First-principles data

When HgCd3S3Se in P3m1 is calculated with SevenNet-0 (machine-learned potential), the cell volume per atom is 27.3 Å³ per atom.
We ran revPBE+D3(BJ) on rock-salt indium nitride and found that its cell volume per atom is 12.6 Å³ per atom. In experiments on InN (P63mc), the volume is 15.39 Å³/atom (diffraction).
When CrFeO3 in R-3 (-1.2% axial strain in the [0001] direction) is calculated with rigid-ion Morse (force field), the cell volume per atom is 9.6 Å³ per atom.
When Pb3ZrTi2O9 in Cmmm is calculated with r2SCAN meta-GGA, the cell volume per atom is 13.0 Å³ per atom.
When ordered SnS1.5Se0.5 in Cm (Cm-ordered, unlike-pair fraction 38%) is calculated with PBE+D3(BJ), the cell volume per atom is 23.3 Å³ per atom.
We ran MACE-MPA-0 (machine-learned potential) on Ag2CuSn in Pmm2 (under biaxial strain of -2% in the (001) plane) and found that its cell volume per atom is 17.7 Å³ per atom.
We ran PBE+D3(BJ) on CdSnO2 in P4/nmm and found that its cell volume per atom is 16.2 Å³ per atom.
When CdSeO4 in Cmcm is calculated with SevenNet-l3i5 (machine-learned potential), the cell volume per atom is 15.3 Å³ per atom.
When ordered GeS0.25Se0.75 in Pmmm is calculated with SCAN, the cell volume per atom is 21.5 Å³ per atom.
We ran DFT (PBEsol) on Zr4Al2CN in P-3m1 and found that its cell volume per atom is 16.6 Å³ per atom.
When PbPt3S4 in Pmmm is calculated with PET-OMAD-S (machine-learned potential), the cell volume per atom is 21.0 Å³ per atom.
When Ag3In2Sn in P4/mmm (+1.5% uniaxial strain along [100]) is calculated with DFT (PBEsol), the cell volume per atom is 20.2 Å³ per atom.
We ran PET-OMat-S (machine-learned potential) on Nb2WCrN4 in Amm2 (under biaxial strain of +1% in the (001) plane) and found that its cell volume per atom is 10.4 Å³ per atom.
We ran GFN1-xTB (tight binding) on GaAl2P3 in P3m1 and found that its cell volume per atom is 21.8 Å³ per atom.
When Ga3B2Sb5 in R3m is calculated with r2SCAN meta-GGA, the cell volume per atom is 24.4 Å³ per atom.
We ran PBE+D3(BJ) on InVO2Se2 in P-6m2 and found that its cell volume per atom is 15.9 Å³ per atom.
When α-GaPO4 in P3121 is calculated with DFT-LDA, the cell volume per atom is 12.3 Å³ per atom. In experiments on it, the volume is 12.60 Å³/atom (173 K, diffraction).
When cubic mercury telluride in F-43m is calculated with DFT (PBE), the cell volume per atom is 36.7 Å³ per atom. Experimentally, it has a volume of 33.50 Å³/atom (diffraction).
We ran DFT (PBEsol) on ScIn2AlO6 in R3 (R3-ordered, unlike-pair fraction 46%) and found that its cell volume per atom is 11.3 Å³ per atom.
We ran PET-OMAD-S (machine-learned potential) on Pb2SnTiO6 in P2_1/c and found that its cell volume per atom is 12.7 Å³ per atom.
We ran r2SCAN meta-GGA on Nb3VC2N2 in R3m and found that its cell volume per atom is 10.5 Å³ per atom.
When Ti2IrPtSi4 in Pm (under biaxial strain of -3% in the (100) plane) is calculated with SCAN, the cell volume per atom is 13.6 Å³ per atom.
We ran PET-MAD-S 1.6 (machine-learned potential) on ordered Sn0.5Si0.5C in P3m1 (+1.5% axial strain in the [1-100] direction) and found that its cell volume per atom is 13.3 Å³ per atom.
When Y2ScAlO6 in P4/mmm is calculated with DFT (PBE), the cell volume per atom is 11.6 Å³ per atom.
We ran SevenNet-l3i5 (machine-learned potential) on Na2TaNbO6 in R-3 and found that its cell volume per atom is 12.3 Å³ per atom.
We ran DFT (PBE) on K3Cd2Cl7 in I4/mmm (under biaxial strain of -2.25% in the (100) plane) and found that its cell volume per atom is 29.3 Å³ per atom.
We ran PET-OMat-S (machine-learned potential) on TiCu in P-6m2 (P = 7.5 GPa) and found that its cell volume per atom is 13.5 Å³ per atom. In experiments on TiCu (P4/mmm) at ambient pressure, the volume is 14.08 Å³/atom (diffraction).
We ran PET-OMAD-S+D3(BJ) (machine-learned potential) on InGaAl2N4 in P-6m2 (P = 6 GPa) and found that its cell volume per atom is 11.0 Å³ per atom.
We ran MACE-MPA-0 (machine-learned potential) on NiAs-type NiBi in P63/mmc (+1.6% biaxial strain in the (11-20) plane) and found that its cell volume per atom is 20.3 Å³ per atom.
When PbSi2Ge3 in F222 is calculated with DFT (PBE), the cell volume per atom is 25.3 Å³ per atom.
We ran PBE+D3(BJ) on TaMoS4 in P-6m2 (under biaxial strain of +1.2% in the (0001) plane) and found that its cell volume per atom is 18.4 Å³ per atom.
When Si3As4 in I-43d is calculated with DFT (PBE), the cell volume per atom is 21.7 Å³ per atom.